First-principles data

Formula  Symmetry  Case  Functional  Result  expt.
Hf₃GeN  Cmcm  biaxially strained by -0.8% in the (100) plane  GGA-PBEsol  volume 16 Å^3/atom  -
Cr₃Se₄  P1̄  biaxially strained by +3% in the (001) plane  HSE  highest spin magnetic moment among all atomic sites 3.448 μB  unstrained Cr3Se4 (C2/m): ordered moment = 4 μB (for Cr, 4.2 K, Cr I site)
Li₃AuF₆  R3  -  GGA-PBEsol  volume 11 Å^3/atom  -
Al₂GaP₂As  Imm2  -  r²SCAN  formation energy -0.6 eV per atom  -
C₄H₃BrN₂  P2₁/c  2 GPa  r²SCAN+D3(BJ)  a 5.971 Å; b lattice parameter 12.05 Å; unit-cell parameter c 6.615 Å; crystallographic density D_x 2.444 g/cc; mean nearest-neighbour (NN) spacing 1.243 Å; shortest H–neighbor distance in the first coordination shell 1.082 Å  C4H3BrN2 (P21/c): a = 6.137 Å (single crystal, 193 K, single-crystal X-ray diffraction, on the paper's own axes)
beta-stannous selenide  Cmcm  (001)-plane biaxial strain: +3%, cell clamped out of plane  rVV10  calculated minimum direct energy gap 0.481 eV  unstrained SnSe (Pnma): smallest direct gap = 1.3 eV
BaLaTi2N5  P4/mmm  +1% uniaxial strain along [001]  r²SCAN  mean ε_trans -0.231 %  -
Ir₃Ni₂  R3̄m  -  r²SCAN  crystallographic density D_x 17.66 g/cc; mean nearest-neighbour (NN) spacing 2.584 Å; a 2.675 Å; unit-cell parameter c 31.58 Å; Ni-site bond length averaged over the 12 nearest neighbours 2.630 Å  -
Au₂Ga  P6₃/mmc  -  sX-LDA  calculated band gap E_g 0.0 eV  -
CrV3C2N2  P-6m2  -  r²SCAN  volume 9 Å^3/atom  -
trilithium vanadate (Li₃VO₄)  P2/c  -  r²SCAN  formation energy -2.5 eV per atom  -
ordered In₀.₆₂₅Ga₀.₃₇₅N  C2/m  -  HSE  calculated minimum direct energy gap 1.399 eV  -